Task: estimate the PET-OMat-S (machine-learned potential) result for La₂AgSn₂ (space group P4/mbm).
Answer: ΔEf -0.63 eV atom⁻¹

Task: estimate the r2SCAN meta-GGA result for the (101̄0) face of La₂Zn₃Al₆ (space group P6̄2m) (6.7 Å thick).
Answer: mean NN distance 2.679 Å, separation of the film's two opposite outermost atomic planes 5.194 Å and minimum interatomic distance 2.550 Å

Q: What does DFT (PBEsol) give for the Mo_{Si} defect in γ-Mg₂SiO₄ (1/8 substitution)?
A: The net spin magnetization integrated over the cell is 2 μ_B and the maximum atom-resolved spin moment is 1.099 μ_B.

Task: estimate the HSE06 hybrid DFT result for the (10-10) surface of CaAu2In (space group P63/mmc) (12.2 Å film).
Answer: DOS within ~0.2 eV of EF 0.409 states/eV per atom

Q: What does DFT (PBEsol) give for Zr₅Ga₃ (space group I4/mcm)?
A: The DOS within ~0.4 eV of EF is 1.036 states/eV per atom, the Voigt–Reuss–Hill shear modulus is 53.50 GPa, the Young's modulus (Voigt–Reuss–Hill average) is 139.4 GPa, the stiffness matrix element C11 is 219.0 GPa, the stiffness matrix element C12 is 80.59 GPa and the stiffness matrix element C13 is 70.37 GPa.

Experiment gives undoped GaN (zincblende, F-43m) a band gap of 3.3 eV (0 K, direct).
Q: What does EV93 give for the Bi_{Ga} defect in β-GaN (1/27 substitution)?
A: The calculated width of the largest electronic gap close to EF is 1.059 eV and the calculated energy gap between occupied and unoccupied states is 0.460 eV.

Task: estimate the r²SCAN+SOC result for the Au_{Cd} defect in Cu₂CdSiSe₄ (space group Pmn2₁) (1/4 substitution).
Answer: calculated width of the largest electronic gap close to EF 0.807 eV and calculated energy gap between occupied and unoccupied states 0.000 eV

Q: What does HSE06 hybrid DFT give for a neutral Y vacancy (next to 3 Ca, 12 Mg and 1 Y) in CaMg8Y3 (space group P3m1) (36-atom cell, from the pure elements) (remark: doubtful: it includes the strain energy of another functional's geometry)?
A: The formation energy is 1.56 eV.

Q: What does MACE-MPA-0 (machine-learned potential) give for MoCoGa (space group F4̄3m) (remark: without LO-TO splitting)?
A: The highest Γ-point phonon frequency is 203 1/cm.

Task: estimate the rMS-RPBEl result for the (112̄0) face of BaPd₂Ge (space group R3̄m) (6.5 Å thick) (remark: doubtful: it includes the strain energy of another functional's geometry).
Answer: surface energy γ 0.78 J/m^2

Q: What does r²SCAN+SOC give for a neutral In vacancy (3-fold site) in IrIn3 (space group Cmcm) (24-atom cell, In-rich)?
A: The formation energy is 1.48 eV.

Measurements on bulk Cs2AgFeCl6 (Fm-3m) find a band gap of 1.55 eV.
Q: What does HSE06 hybrid DFT give for the (110) surface of Cs2AgFeCl6 (space group Fm-3m) (10.7 Å film) (remark: not the ground state)?
A: The calculated bandgap energy is 2.21 eV.

Task: estimate the r²SCAN+SOC result for the neutral Pd_{Mg} defect in Mg₂HfPd₉ (space group P4/mmm) (48 atoms per supercell).
Answer: DOS within ~0.4 eV of EF 0.733 states/eV per atom

Task: estimate the HISS result for the (100) face of YPt₅Al₂ (space group I4/mmm) (10.2 Å thick).
Answer: calculated bandgap energy 0.00 eV

Q: What does DFT (PBEsol) give for the (110) face of Ca₂Zn₃Ge (space group Pmc2₁) (7.6 Å thick)?
A: The DOS within ~0.2 eV of EF is 0.613 states/eV per atom.

Q: What does r2SCAN meta-GGA give for TiZn₆ (space group R3̄m)?
A: The lattice parameter a is 4.197 Å and the lattice parameter c is 20.83 Å.

Q: What does DFT (PBEsol) give for the Ni_{Fe} defect in Mn₃FeAl₄ (space group P4/mmm) (1/4 substitution)?
A: The DOS within ~0.4 eV of EF is 0.719 states/eV per atom and the maximum atom-resolved spin moment is 2.276 μ_B.

Task: estimate the DFT (PBEsol) result for a neutral Cr-on-V antisite in VCrMnGe (space group F-43m) (32-atom cell) (remark: doubtful).
Answer: DOS within ~0.4 eV of EF 0.761 states/eV per atom, near-EF spin polarization -53.74 %, net spin magnetization integrated over the cell 14.31 μ_B and maximum atom-resolved spin moment 1.295 μ_B

Q: What does SevenNet-0 (machine-learned potential) give for Sr2Sb2Te (space group I4/mmm) (remark: without LO-TO splitting)?
A: The highest Γ-point phonon frequency is 113 1/cm.

Q: What does HSE06 hybrid DFT give for a (001) film of Ta4Mo (about 8 Å thick ({100} on the underlying cubic axes), with Nb for the outermost Ta)?
A: The DOS within ~0.2 eV of EF is 0.905 states/eV per atom.

Q: What does DFT (PBEsol) give for MoNi5 (space group Cmmm)?
A: The DOS within ~0.2 eV of EF is 0.910 states/eV per atom, the Voigt–Reuss–Hill shear modulus is 107.0 GPa, the Young's modulus (Voigt–Reuss–Hill average) is 280.0 GPa, the Poisson's ratio (Hill) is 0.309, the longitudinal sound speed in the polycrystalline material is 6.313 km/s and the transverse acoustic velocity vT in polycrystalline form is 3.320 km/s.

Q: What does HSE06 hybrid DFT give for the neutral Vac_{P} defect (site 5 of 7) in In₂Ga₄BP₇ (space group Cm) (28 atoms per supercell)?
A: The calculated width of the largest electronic gap close to EF is 0.616 eV and the calculated energy gap between occupied and unoccupied states is 0.000 eV.

Q: What does PET-MAD-S 1.6 (machine-learned potential) give for La substituting for Lu in LuCuSi (space group P63/mmc) (1 in 8)?
A: The substitution energy is 0.38 eV.

Task: estimate the DFT (PBEsol) result for the (101̄0) face of ZrNbMn₄ (space group P3̄m1) (12.5 Å thick) (remark: doubtful).
Answer: net spin moment 0.10 Bohr magnetons per atom

Task: estimate the BLYP result for Pt substituting for Si in Ta2Si (space group I4/mcm) (1 in 8) (remark: doubtful: it includes the strain energy of another functional's geometry).
Answer: substitution energy -0.21 eV

Task: estimate the r2SCAN meta-GGA result for the Sn_{In} defect in LaCuIn (space group P31m) (1/9 substitution).
Answer: DOS within ~0.4 eV of EF 0.593 states/eV per atom

Task: estimate the r2SCAN meta-GGA result for the neutral Tiᵢ defect in Ti₇MoC₄ (space group R3m) (24 atoms per supercell).
Answer: max. displacement of host atoms 0.528 Å

Q: What does HSE06 hybrid DFT give for As substituting for Sn in SnSb2Te4 (space group R-3m) (1 in 4)?
A: The calculated width of the largest electronic gap close to EF is 0.294 eV and the calculated energy gap between occupied and unoccupied states is 0.000 eV.

Task: estimate the HSE06 hybrid DFT result for the (110) face of Ta₃V₂C₅ (space group I4/mmm) (4.3 Å thick) (remark: doubtful: it includes the strain energy of another functional's geometry).
Answer: surface energy γ 1.73 J/m^2

Task: estimate the DFT (PBEsol) result for a (110) film of MgHfZrAg (~9 Å thick, outermost Ag replaced by Zn).
Answer: DOS within ~0.2 eV of EF 0.826 states/eV per atom

Task: estimate the r2SCAN meta-GGA result for YCu₂As₂ (space group P3̄m1).
Answer: lattice parameter a 4.051 Å and lattice parameter c 6.538 Å

Task: estimate the vdW-DF-cx result for the neutral Zr_{Y} defect in Y₄ZrN₅ (space group I4/m) (relative to the pure elements, supercell of 30 atoms) (remark: doubtful: it includes the strain energy of another functional's geometry).
Answer: formation energy 0.17 eV